First-principles data

LDA gives inverse Heusler CoTi₂Ge a formation energy from the elements of -0.28 eV atom⁻¹.
GGA-PBEsol predicts that intermetallic ZrCu₂Ga (P6₃/mmc, No. 194) (remark: without LO-TO splitting) has an ω_max(Γ) of 231 cm-1.
GGA-PBEsol predicts that Ta₂WS₂Se₄ (Cm, No. 8) (remark: doubtful: it includes the strain energy of another functional's geometry) has a formation energy from the elements of -0.88 eV atom⁻¹.
r²SCAN gives the scandium hafnium indium carbide Sc₂HfInC (P4/mmm, No. 123) (+0.5% [110] uniaxial strain) (remark: without LO-TO splitting) an ω_max(Γ) of 543 cm-1.
GGA-PBEsol predicts that intermetallic LiNbOsPb (F4̄3m, No. 216) has a computed direct band gap of 1.283 eV.
rev-vdW-DF2 gives h-BN (P6₃/mmc, No. 194) (under 8 GPa pressure) a mean atomic volume of 7.8 Å3/atom. Experiment gives BN (P63/mmc) at ambient pressure a volume of 9.04 Å³/atom (diffraction).
LDA gives intermetallic CuSn₂ (C2/m, No. 12) a density of states within about 0.2 eV of the Fermi energy of 0.348 states/eV per atom.
HSE12s gives Mg₄Na₂Cs₂As₃P (I4mm, No. 107) (under 2 GPa pressure) a computed energy band gap of 1.57 eV.
r²SCAN+D3(BJ)-ATM gives KN3 (R-3m) (+6.75% shear strain between [1-100] and [11-20]) (remark: without LO-TO splitting) an ω_max(Γ) of 2151 cm-1. In the lab, unstrained KN3 (I4/mcm) shows a highest zone-centre phonon of 2030 cm⁻¹ (powder, IR spectroscopy).
GGA-PBEsol predicts that Cd₄MgS₂Se₃ (Imm2, No. 44) (+1.5% equibiaxial strain in (001)) (remark: doubtful) has an average high-frequency dielectric constant of 6.629 and a n∞ (orientational average) of 2.575.
HSE12s predicts that intermetallic Sr₃Bi₂ (P3̄m1, No. 164) has a mean atomic volume of 40.9 Å3/atom.
optB88-vdW gives intermetallic Zr₃RuAl₃Sn₂ (P6̄2m, No. 189) (remark: doubtful: it includes the strain energy of another functional's geometry) a formation energy from the elements of -0.44 eV atom⁻¹.
LDA gives LaScAl2 (P4/mmm) (remark: doubtful: it includes the strain energy of another functional's geometry) a formation energy from the elements of -0.40 eV atom⁻¹.
HISS predicts that the lead tin telluride PbSnTe₂ (R3m, No. 160) (-1.2% [11̄00] uniaxial strain) (remark: without LO-TO splitting) has an ω_max(Γ) of 147 cm-1. In the lab, unstrained Pb0.5Sn0.5Te (alloy, cubic rocksalt, Fm-3m) shows a highest zone-centre phonon of 29.04 cm⁻¹ (5 K, inelastic neutron scattering).
BLYP+D3 gives the magnesium cadmium zinc selenide Mg₂CdZnSe₄ (Cm, No. 8) an electron effective mass m* of 0.15 m₀.
r²SCAN gives Al₂In₂NP₃ (Pmm2, No. 25) (+3% [010] uniaxial strain, lateral dimensions fixed) (remark: without LO-TO splitting) an ω_max(Γ) of 617 cm-1.
HSE06 gives Fe2CoSn3 (Cmmm) a computed energy band gap of 0.00 eV.
GFN1-xTB (tight binding) predicts that GaInPAs (P3m1, No. 156) (-0.8% equibiaxial strain in (101̄0)) has a mean atomic volume of 24.2 Å3/atom.
PET-OMat-S (machine-learned potential) gives the lanthanum copper telluride LaCuTe (P4/nmm, No. 129) a softest optical mode frequency at q = 0 (negative if unstable) of -35.71 cm-1.
HSE06+D3(BJ) gives Zr2TiS3H3I3 (Cm) (on the lattice of Zr2TiS3H3Br3) a computed energy band gap of 1.70 eV.
HSE06 predicts that L12 Cu₃Pt (-1.2% equibiaxial strain in (001)) has a mean atomic volume of 12.7 Å3/atom.
r²SCAN gives CdCaH₂O₂F₂ (Pm, No. 6) an electron effective mass m* of 0.49 m₀.
HSE06+D3(BJ) gives BiTeBr (P2₁/m, No. 11) a computed energy band gap of 1.70 eV. When BiTeBr (P3m1) is measured, the band gap is 0.54 eV.
GGA-PBEsol predicts that NbVO5 (Pmn21) (remark: without LO-TO splitting) has an ω_max(Γ) of 969 cm-1.